Computed values

Crystal; Space group; System; experiment; Functional; Remark; Result
Y₃Ni₂RhAs₃; Cmcm, no. 63; -; -; r²SCAN; -; "modulus of rigidity (G) 49 GPa; Young's modulus 130 GPa"
WPt₇; Fm3̄m, no. 225; -; -; r²SCAN; -; V/N 15.3 Å3/atom
Ca₂LaPI₄; P3m1, no. 156; -; -; r²SCAN; -; net spin moment 0.00 μB per atom
Ti₄C₃Se; R3̄m, no. 166; -; -; r²SCAN; -; V/N 11.8 Å3/atom
LaGeBi2; Pmma; -; -; optB86b-vdW; -; net spin moment 0.00 μB per atom
tin(II) sulfate; Pnma, no. 62; -; volume = 13.87 Å³/atom (diffraction); r2SCAN+rVV10; -; V/N 13.8 Å3/atom
Hg2GeTe4; I-4; -; -; r2SCAN+rVV10; -; E_form -0.13 eV per atom
TcCu₄₈Ge₇(001) slab; Pmm2, no. 25; -; -; r²SCAN; -; adsorption energy of intact H₂O (r²SCAN) -0.47 eV
TiNi₁₄Si; P4/mmm, no. 123; -; -; r²SCAN; -; E_form -0.18 eV per atom
NaBi₂OS₂Cl; P4/nmm, no. 129; -; -; r2SCAN+rVV10; -; "modulus of rigidity (G) 27 GPa; Young's modulus 70 GPa"
MgIn4SnTe4I3Br; P3m1; interstitial H; -; r2SCAN+rVV10, against HSE06's band edges; -; "EC − ED 1.10 eV; acceptor transition level relative to the valence band maximum 0.49 eV; deepest defect transition level, from the nearer of the VBM and CBM 0.49 eV; ΔE_form(H_i, q = +1, EF = E_VBM) for a H₂ gas reservoir 1.13 eV"
Sc2Zr2Tl4C3; R-3m; (0001) surface; -; r²SCAN; on (0001), next to Tl; "r2SCAN E_act for surface dissociation of H₂ (gas-phase initial state) 2.11 eV; r2SCAN energy of H₂ fragments coadsorbed on neighboring sites 1.48 eV; r2SCAN saddle-point energy for H₂ dissociation 2.11 eV"